Calculated properties

crystal; space group; system; theory; remark; result; lab value
HfNb2Si6; C222; -; revPBE; -; mean atomic volume 15.4 Å³/atom; -
ScVAs2; R-3m; +1.6% biaxial strain in the (0001) plane; DFT-PBEsol; -; ε_zz (z normal to the (0001) plane) -1.544 %; -
Cl3Ga; -; freestanding sheet; DFT (LDA); -; ionization potential 8.16 eV; -
ScFe6Ge6; P6/mmm; +1.5% shear strain between [1-100] and [11-20]; DFT-PBE; -; "mean density of states in a window of roughly ±0.4 eV centred on E_F 0.793 states/eV per atom; spin polarization P close to the Fermi level -21.84 %; maximum atom-resolved spin moment 1.899 μB; elastic strain energy 0.739 meV per atom; shear stress σ_s 1.125 GPa"; unstrained ScFe6Ge6 (P6/mmm): ordered moment = 1.52 μB (for Fe, 2 K, powder neutron diffraction)
HfN3VZr; P3m1; under +2.25% shear between [11-20] and [0001]; DFT (LDA); doubtful; mean density of states in a window of roughly ±0.2 eV centred on E_F 0.498 states/eV per atom; -
MoSi8TiZr2; P2; -; DFT-PBE; -; mean density of states in a window of roughly ±0.4 eV centred on E_F 0.332 states/eV per atom; -
Hf2MoSi6; I4/mmm; -; DFT (LDA); -; mean atomic volume 14.6 Å³/atom; -
O4TiV; Pc; (010) in-plane biaxial strain of +1.5%; PET-OMat-S (machine-learned potential); -; mean atomic volume 10.7 Å³/atom; -
Ge3Si3N8; Pm; -0.75% biaxial strain in the (001) plane; MACE-MPA-0 (machine-learned potential); -; mean atomic volume 11.5 Å³/atom; -
HfO6Pb2Ti; P4/mmm; -; DFT-PBE; doubtful; hole eff. mass (directional harmonic avg.) 0.461 m_0; -
Al2AsGaSb2; Imm2; -; DFT (r2SCAN); -; average electron effective mass 0.17 m_0; -
CSi; P6_3/mmc; -; DFT (LDA); -; computed minimum direct energy gap 0.911 eV; CSi (cubic, F-43m): smallest direct gap = 6.0 eV (300 K)
CrMo3S4Se4; P3m1; uniaxially strained by -0.8% along [11-20]; GFN1-xTB (tight binding); doubtful: it relaxed to a cell whose proportions differ from the given one's by over 8%; "elastic strain energy 0.395 meV per atom; longitudinal stress in uniaxial tension (+) or compression (−) -0.920 GPa"; -
tetradymite-type Sb2SeTe2; R-3m; (0001) biaxial strain, ε_∥ = +1.5%, ε_⊥ = 0; DFT (LDA); -; "elastic strain energy 5.089 meV per atom; ⟨σ_∥⟩ (tension positive) 1.778 GPa"; -
IrSi2Tb; Immm; uniaxially strained by -3% along [100]; DFT-PBE; -; mean atomic volume 17.7 Å³/atom; -
CoNa2O4Sn; C2/m; -; DFT-PBEsol; -; mean atomic volume 11.5 Å³/atom; -